Crystal; Symmetry; System; Method; Atomic volume [Å3/atom]; measured
H2O5V2; C2/m; -; r²SCAN; 9.2; -
CTe2; Pbcn; -; r2SCAN+D3(BJ); 34.9; -
ScSi2; Fm-3m; -; r2SCAN-L; 20.0; ScSi2 (P6/mmm): volume = 14.97 Å³/atom (diffraction)
Nb2SSe9Sn3; P3m1; -; rev-vdW-DF2; 24.0; -
CsInMo2O8; P-3m1; -; r²SCAN; 20.2; -
Cr2N4TaTi; Pmm2; under an applied pressure of 4.5 GPa; PET-OMat-S (machine-learned potential); 9.2; -
In3Pd2Y3; P-62m; -; r2SCAN+D3(BJ); 22.9; -
AgPd2Sb; P4/mmm; -; GGA-PBEsol; 16.7; -
Si5Sn; P-3m1; -; LAK; 22.5; -
CoCuNi; P4/nmm; -; EAM (force field); 11.3; -
LaF3; P63/mmc; -; r²SCAN; 13.7; volume = 13.70 Å³/atom (diffraction)
ordered Hf0.75Zr0.25S0.75Se1.25; Cm; -; MACE-MPA-0+D3(BJ) (machine-learned potential); 23.2; -
AgO4VZn; I-4; -; GGA-PBEsol; 14.9; -
Cr2MoCo5; Cmmm; -; r2SCAN+rVV10; 10.9; -
NbGe2 (niobium digermanide); I4/mmm; biaxially strained by -1.5% in the (001) plane; r2SCAN+D3(BJ)-ATM+SOC; 15.7; -
CuNiPt; P3m1; -; N12; 12.7; -
As2Ga5N3; C2; -; SevenNet-0 (machine-learned potential); 16.3; -
Hf4Ru3Zn; P4/mmm; under an applied pressure of 6 GPa; r2SCAN+SOC; 16.5; -
AgCo6Cu; Pmm2; -; r²SCAN; 11.7; -
Ag2O2Pd; Immm; biaxially strained by -1% in the (010) plane; LDA; 12.6; unstrained Ag2O2Pd (Immm): volume = 13.56 Å³/atom (diffraction)
C5H4N2O3Se2; P-1; -; r2SCAN+D3(BJ); 11.6; -
AsBi3Te6; R3m; -; r2SCAN+rVV10; 33.2; -
Ti2Mo8AlNi; P-1; at 3 GPa; PET-OMat-S (machine-learned potential); 15.2; -
CdLi2STe; P3m1; -; WC; 21.7; -
AlRh7; Fm-3m; biaxially strained by -2.25% in the (001) plane; r²SCAN; 13.4; -
Fe2Pt; Fd-3m; moments aligned in the same direction; LDA; 11.9; -
ordered Cd0.5Mg0.5S0.5Te0.5; I-4m2; under an applied pressure of 2 GPa; PET-OMat-S (machine-learned potential); 23.1; -
HfLu2N2S2; I4/mmm; -; MACE-MPA-0 (machine-learned potential); 16.5; -
SrRuO3 (monostrontium ruthenate); I4/mcm; -; GGA-PBEsol; 11.9; SrRuO3 (Pnma): volume = 12.08 Å³/atom (diffraction)
rhombohedral molybdenum diboride; -; -; r²SCAN; 9.1; MoB2 (P6/mmm): volume = 8.27 Å³/atom (diffraction)
BrCsO6Pd; P312; -; HSE06; 16.3; -
ordered CdS0.25Se0.5Te0.25; P-4m2; uniaxial strain ε = +1% along [001]; r²SCAN; 29.5; -